{"formula": "trigonal SrMgAu₂Si₂", "sg": "P-3m1, trigonal", "xc": "DFT-LDA", "ΔHf [eV atom⁻¹]": -0.56}
{"formula": "Al2S2IBr", "sg": "Cm", "case": "+3.6% shear strain between [010] and [100]", "xc": "r²SCAN+D3(BJ)", "lowest zone-center optical phonon frequency (negative if imaginary) [cm-1]": 38.77}
{"formula": "Hf4In2CO", "sg": "P-3m1", "xc": "HSE06 hybrid DFT", "calculated band gap Eg [eV]": 0.00}
{"formula": "tetragonal TiIr₅P", "sg": "P4/mmm, tetragonal", "case": "in the unit cell of TiPt₅P", "xc": "r2SCAN meta-GGA", "calculated band gap Eg [eV]": 0.00}
{"formula": "TiAu2", "sg": "I4/mmm", "experiment": "volume = 16.74 Å³/atom (diffraction)", "xc": "MACE-MPA-0 (machine-learned potential)", "average volume per atom [Å3/atom]": 17.2}
{"formula": "hexagonal calcium oxide", "sg": "P6₃/mmc, hexagonal", "case": "+1.5% (0001) biaxial strain, out-of-plane dimension fixed", "experiment": "unstrained CaO (Fm-3m): highest zone-centre phonon = 311 cm⁻¹", "xc": "r²SCAN+D4", "remark": "without LO-TO splitting", "highest-frequency Γ mode without LO–TO splitting [cm-1]": 525}
{"formula": "orthorhombic Cu₉Sn₂Rh", "sg": "Immm, orthorhombic", "xc": "DFT (PBEsol)", "ΔHf [eV atom⁻¹]": 0.02}
{"formula": "LuCoPO", "sg": "P4/nmm", "case": "+1.5% biaxial strain in the (001) plane", "xc": "DFT-LDA", "magnetic moment [Bohr magnetons per atom]": 0.10}